Simulation summary

Sc2NaRbS4 (P-6m2, no. 187) | WC | volume per atom 21.6 Å^3/atom
K2Rb2SeS (Pmn21, no. 31), biaxially strained by -1% in the (010) plane | PET-OMat-S (machine-learned potential) | volume per atom 35.1 Å^3/atom
TiAuZnIn (F-43m) | r²SCAN | volume per atom 17.4 Å^3/atom
moganite (SiO2) (C2/c) | r²SCAN | volume per atom 12.7 Å^3/atom; vs observed: volume = 12.67 Å³/atom (298 K, diffraction)
InRh3Mg3 (R-3m, no. 166) | PET-OMat-S (machine-learned potential) | volume per atom 17.6 Å^3/atom
ordered AlAs0.25Sb0.75 (P3m1, no. 156) | PBEsol | volume per atom 27.7 Å^3/atom
Al4GaP2As3 (I-4m2, no. 119), under uniaxial strain of -1.5% in the [110] direction | LDA | volume per atom 21.2 Å^3/atom
KSePTe (Cc, no. 9) | PBEsol | volume per atom 35.7 Å^3/atom